Compound & Symmetry & Case & experiment & Method & Remark & Calculated E$_g$ [eV] \\
\hline
hafnium vanadium sulfide HfV$_3$S$_6$ & R-3, #148 & - & - & DFT-HSE06 & - & 1.34 \\
intermetallic MnCo$_2$Ga$_3$ & P4/mmm, #123 & - & - & HSEsol & doubtful: the cell isn't fully relaxed & 0.00 \\
ScGaB2N4 & Cmmm & - & - & AM05 & - & 0.00 \\
ordered Hf$_{0.5}$Zr$_{0.5}$O$_2$ & Pc, #7 & - & - & MN15-L & - & 4.70 \\
As2 Br1 C1 Cl1 Sr2 & Cm, #8 & - & - & OFR2 & - & 1.25 \\
intermetallic ZrGa$_2$ & Cmcm, #63 & - & - & BEEF-vdW & - & 0.00 \\
tin carbide Sn$_7$C & Pmm2, #25 & +1.5% uniaxial strain along [001], other dimensions held & - & DFT-r2SCAN & - & 0.00 \\
Pb5 S5 Sn1 Te1 & P3m1, #156 & - & - & M06-SX & - & 0.40 \\
intermetallic Zr$_2$Zn$_3$Al & Pmm2, #25 & - & - & DFT-r2SCAN & - & 0.00 \\
Cd1 Cu2 Ge1 S3 Se1 & Cm, #8 & - & - & LC-ωPBE & - & 6.48 \\
intermetallic ScMo$_5$ & Cmmm, #65 & - & - & MVS & - & 0.00 \\
calcium indium sulfide Ca$_2$In$_2$S$_5$ & P-3m1, #164 & -0.8% biaxial strain in the (0001) plane & - & HSE06+D3 & - & 1.79 \\
potassium telluride KTe & Pbam, #55 & - & - & DFT (LDA) & - & 0.65 \\
Ca2 F2 Fe1 O2 & I4/mmm, #139 & - & - & DFT-HSE06 & doubtful & 1.59 \\
rubidium strontium cadmium chloride Rb$_2$SrCdCl$_6$ & Fm-3m, #225 & on the lattice of Cs2SrCdCl6 & - & DFT-PBEsol & - & 4.11 \\
CdI2-type HfS$_2$ & - & at 8 GPa & HfS2 (1T octahedral layered, P-3m1) at ambient pressure: band gap = 1.96 eV & evGW0@PBEsol & - & 1.21 \\
nine-layer rhombohedral BaRuO$_3$ & - & +1.6% uniaxial strain along [0001] & - & DFT-r2SCAN & - & 0.00 \\
intermetallic Ta$_2$VCo$_2$Cu & C2/m, #12 & - & - & DFT-HSE06 & - & 0.00 \\
Rh3Zn & P4/mmm & - & - & r²SCAN+SOC & - & 0.00 \\
Cs1 H1 Se1 & P2$_1$/m, #11 & - & - & DFT-HSE06 & - & 3.71 \\
ZrTiGe2O8 & Immm & - & - & DFT-HSE06 & - & 3.09 \\
indium gallium antimonide InGa$_5$Sb$_6$ & R3, #146 & +2% biaxial strain in the (0001) plane, other dimensions held & - & MS2 & - & 0.00 \\
indium gallium phosphide InGa$_6$P$_7$ & I-4m2, #119 & - & - & HISS & - & 2.48 \\
Bi1 Sb3 Te6 & Cm, #8 & - & Bi1 Sb3 Te6 (alloy, R-3m): band gap = 0.17 eV (FTIR absorption edge) & HSE06+D3(BJ) & - & 0.68 \\
H1 K1 S1 & P2$_1$/m, #11 & +1.2% biaxial strain in the (001) plane & - & DFT (LDA) & doubtful: it relaxed to a cell whose proportions differ from the given one's by over 8% & 3.13 \\
SnSeS4 & P2/m & at 2 GPa & - & LDA (VWN) & - & 0.74 \\
intermetallic TiNb$_2$ & Fd-3m, #227 & - & - & vdW-DF3-opt1 & - & 0.00 \\
potassium copper iridium hydride K$_2$CuIrH$_6$ & P-3m1, #164 & +0.5% biaxial strain in the (0001) plane & - & GW (G0W0@r²SCAN) & - & 3.31 \\
intermetallic MgYScPt$_2$ & F222, #22 & - & - & DFT-HSE06 & - & 0.00 \\
TiO$_2$(B) & C2/m, #12 & +1.5% uniaxial strain along [001], other dimensions held & TiO2 (TiO2 (B), C2/m): band gap = 3.0 eV (n-type) & HISS & - & 5.08 \\
Br2 Cd1 Cl4 Cs1 In1 & C2, #5 & - & - & DFT-HSE06 & - & 4.54 \\
Cd4 Mg1 Se2 Te3 & R3m, #160 & - & - & DFT-HSE06 & - & 1.20 \\